Task: estimate the r2SCAN meta-GGA result for In2MnZnF6 in Fm-3m (under biaxial strain of +1% in the (110) plane) (remark: without LO-TO splitting).
Answer: top optical phonon 466 cm⁻¹

Task: estimate the DFT (PBEsol) result for RhAsS in P213 (remark: without LO-TO splitting).
Answer: top optical phonon 379 cm⁻¹

Task: estimate the DFT (PBEsol) result for Ta3Au in Cmmm (remark: without LO-TO splitting).
Answer: top optical phonon 171 cm⁻¹

Q: What does r2SCAN meta-GGA give for Al3InS6 in Cm (+3% biaxial strain in the (001) plane) (remark: without LO-TO splitting)?
A: The top optical phonon is 503 cm⁻¹.

Q: What does rev-vdW-DF2 give for boron monoselenide in R-3m (under biaxial strain of -0.8% in the (0001) plane) (remark: without LO-TO splitting)?
A: The top optical phonon is 1030 cm⁻¹.

Task: estimate the DFT (PBEsol) result for RuIrGe2 in Pmc21 (remark: without LO-TO splitting).
Answer: top optical phonon 283 cm⁻¹

Q: What does DFT (PBEsol) give for CoPt3 in C2/m (+2.4% biaxial strain in the (001) plane) (remark: without LO-TO splitting)?
A: The top optical phonon is 204 cm⁻¹.

Task: estimate the HSE06 hybrid DFT result for MoGe2C3 in P3m1 (lattice fixed to that of MoSi2C3) (remark: without LO-TO splitting).
Answer: top optical phonon 847 cm⁻¹

Task: estimate the PET-OMat-S (machine-learned potential) result for Ti5Ag3 in P-4m2 (remark: without LO-TO splitting).
Answer: top optical phonon 278 cm⁻¹

Task: estimate the PET-OMAD-S (machine-learned potential) result for Li6YLuP4 in C2/m (on the lattice of Li6YLuAs4) (remark: without LO-TO splitting).
Answer: top optical phonon 450 cm⁻¹

Q: What does DFT (PBEsol) give for ordered Ag2ZnIn0.5Ga0.5 in Cmmm (uniaxially strained by +1.5% along [001], zero transverse strain) (remark: without LO-TO splitting)?
A: The top optical phonon is 172 cm⁻¹.

Q: What does SevenNet-l3i5 (machine-learned potential) give for Pb2HgSn3S6 in C2/m (remark: without LO-TO splitting)?
A: The top optical phonon is 285 cm⁻¹.

Q: What does r2SCAN meta-GGA give for CsK4CuO2Se in P4/mmm (+1.5% uniaxial strain along [001], other dimensions held) (remark: without LO-TO splitting)?
A: The top optical phonon is 623 cm⁻¹.

Q: What does HISS give for WAlO4 in Cmmm (remark: without LO-TO splitting)?
A: The top optical phonon is 933 cm⁻¹.

Task: estimate the DFT (PBEsol) result for rock salt potassium fluoride (under biaxial strain of +0.8% in the (111) plane) (remark: without LO-TO splitting).
Answer: top optical phonon 180 cm⁻¹
Experimentally, unstrained KF (Fm-3m) has a highest zone-centre phonon of 185.8 cm⁻¹.

Q: What does AM05 give for magnesium orthogermanate in I-42m (remark: without LO-TO splitting)?
A: The top optical phonon is 702 cm⁻¹.
Experimentally, Mg2GeO4 (Fd-3m) has a highest zone-centre phonon of 777 cm⁻¹ (powder, Raman).